We ran PBEsol on monoclinic As2La4SSe2 (C2/m) (-1% uniaxial strain along [010]) and found that its atomic volume is 27.0 Å^3/atom.

We ran PBEsol on tetragonal Mg2Mo4NiRh5 (I4/mmm) (+2% biaxial strain in the (001) plane) and found that its calculated band gap is 0.00 eV.

When orthorhombic CuGe2P3 (Imm2) is calculated with r2SCAN, the formation energy from the elements is -0.14 eV atom⁻¹.

When trigonal AsB2Ga2N3 (P3m1) (at 2 GPa) is calculated with HSE06, the density of electronic states g(E) within roughly 0.2 eV on either side of the Fermi level is 0.184 states/eV per atom.

We ran rMGGAC on hexagonal Ag2Ga3Sr (P6/mmm) and found that its density of electronic states g(E) within roughly 0.2 eV on either side of the Fermi level is 0.265 states/eV per atom.

When tetragonal In2Ir2La (I4/mmm) is calculated with PBEsol, the density of electronic states g(E) within roughly 0.2 eV on either side of the Fermi level is 0.544 states/eV per atom, the elastic modulus C11 is 126.8 GPa, the elastic modulus C12 is 108.5 GPa, the elastic modulus C13 is 100.3 GPa, the elastic modulus C33 is 170.6 GPa and the elastic modulus C44 is -1.29 GPa.

When tetragonal Ge2Mn2U (I4/mmm) is calculated with MACE-MPA-0 (machine-learned potential), the atomic volume is 16.6 Å^3/atom. Measurements on it find a volume of 17.12 Å³/atom (diffraction).

We ran PBEsol+D3 on monoclinic C14H20CuF12N2O2 (P2/c) and found that its magnetic moment is 0.02 μB per atom.

We ran r2SCAN on Ti2Ru4Ni2B (I4/mmm) (remark: without LO-TO splitting) and found that its highest phonon wavenumber at q = 0 (without LO–TO splitting) is 693 cm⁻¹.

We ran r2SCAN on La12PdAuIn4 (P-62m) (-2.25% biaxial strain in the (0001) plane) and found that its atomic volume is 31.8 Å^3/atom.

We ran PBEsol on orthorhombic Se3Sn2Sr (Immm) (remark: without LO-TO splitting) and found that its highest phonon wavenumber at q = 0 (without LO–TO splitting) is 175 cm⁻¹.

We ran MACE-MPA-0 (machine-learned potential) on hexagonal Al2BaFe2O7 (P63/m) (at 4.5 GPa) and found that its G_Hill is 58.83 GPa, its isotropic Young's modulus in the Voigt–Reuss–Hill (VRH) scheme is 153.2 GPa, its elastic modulus C11 is 201.3 GPa, its elastic modulus C12 is 103.3 GPa, its elastic modulus C13 is 76.57 GPa and its elastic modulus C33 is 242.3 GPa.

We ran r2SCAN+SOC on La2BiTe (Cmme) (+1.5% biaxial strain in the (001) plane, other dimensions held) and found that its density of electronic states g(E) within roughly 0.4 eV on either side of the Fermi level is 0.545 states/eV per atom.

When rhombohedral Co3MoNb2 (R-3m) is calculated with SevenNet-0 (machine-learned potential), the G_Hill is 59.23 GPa, the isotropic Young's modulus in the Voigt–Reuss–Hill (VRH) scheme is 163.0 GPa, the elastic modulus C11 is 317.9 GPa, the elastic modulus C12 is 180.2 GPa, the elastic modulus C13 is 170.8 GPa and the elastic modulus C33 is 295.2 GPa.

When hexagonal Ni7Zr (P-6m2) is calculated with PBEsol (remark: without LO-TO splitting), the highest phonon wavenumber at q = 0 (without LO–TO splitting) is 278 cm⁻¹.

We ran BLYP on orthorhombic BiO4Sc (Cmmm) (at 4 GPa) and found that its calculated band gap is 0.00 eV.

We ran PBEsol on monoclinic S4SeSn8Te3 (C2/m) (-1% uniaxial strain along [001]) and found that its E_strain is 0.465 meV atom⁻¹ and its uniaxial stress σ (positive in tension) is -0.543 GPa.

When orthorhombic Cu2MoSe4 (Fmm2) is calculated with TASK, the calculated band gap is 1.19 eV.

When X2-Y2SiO5 (C2/c) (-2% biaxial strain in the (001) plane) is calculated with r2SCAN (remark: doubtful), the hole effective mass (harmonic mean over directions) is 2.154 m_0.

When monoclinic Al5Cu3IrNi (Cm) is calculated with MS-PBEl, the density of electronic states g(E) within roughly 0.2 eV on either side of the Fermi level is 0.306 states/eV per atom.

We ran r2SCAN on trigonal SSc6Sn2 (P-3m1) and found that its density of electronic states g(E) within roughly 0.2 eV on either side of the Fermi level is 0.931 states/eV per atom.

We ran HSE06 on rhombohedral ordered In0.5Ga0.5F3 (R-3) and found that its atomic volume is 14.0 Å^3/atom.

When trigonal Co9Fe2Pd (P3m1) (+2% uniaxial strain along [0001], other dimensions held) is calculated with r2SCAN, the density of electronic states g(E) within roughly 0.4 eV on either side of the Fermi level is 0.778 states/eV per atom, the spin polarization P close to the Fermi level is -66.10 % and the largest local spin magnetic moment μ_spin is 2.866 Bohr magnetons.

We ran r2SCAN on tetragonal CuP2Si (I-42d) and found that its formation energy from the elements is -0.17 eV atom⁻¹.